DFT results

[DFT-LDA] ZrTiSe2Te2 in Pm, sheet, 3 layers (remark: doubtful): work function = 5.25 eV
[DFT (PBEsol)] anti-CdI2-type Ti2O in P-3m1, (11-20) surface, 4.4 Å film: work function = 3.31 eV
[DFT (PBE)] NiAl (nickel monoaluminide) in P213, cubic, (001) face, slab thickness = 4.6 Å: work function = 4.50 eV; vs expt.: NiAl (CsCl structure (B2), Pm-3m): work function = 4.81 eV ((110) face, photoemission low-energy cutoff)
[rev-vdW-DF2] Ta2NiS5 (tantalum nickel sulfide) in Cmcm, orthorhombic, two-dimensional (2D) nanosheet, 2-layer stack: work function = 5.66 eV
[DFT-LDA] CoB (cobalt monoboride) in Pnma, orthorhombic, (001) face, slab thickness = 7.7 Å: work function = 5.41 eV
[DFT (PBE)] MnSe (manganese selenide), (001)-cut slab, around 8 Å in thickness (remark: not the ground state): work function = 4.35 eV
[DFT (PBEsol)] (100) NbTiO4 surface in Cmmm, orthorhombic, slab thickness = 9.9 Å: work function = 4.80 eV
[DFT-LDA] HfWC, (11-20)-cut slab, around 8 Å in thickness: work function = 3.79 eV
[DFT (PBEsol)] LaPd2Ge2 in I4/mmm, (100) surface, 8.7 Å film: work function = 4.02 eV
[DFT (PBE)] (010) HfWO4 surface in Cmmm, orthorhombic, slab thickness = 7.0 Å: work function = 3.66 eV
[r2SCAN meta-GGA] (110) gamma-titanium aluminide surface, slab thickness = 4.0 Å: work function = 4.01 eV
[DFT (PBE)] (0001) hexagonal close-packed zinc surface, slab thickness = 9.8 Å: work function = 4.09 eV; vs expt.: work function = 4.26 eV ((0001) face, photoelectric)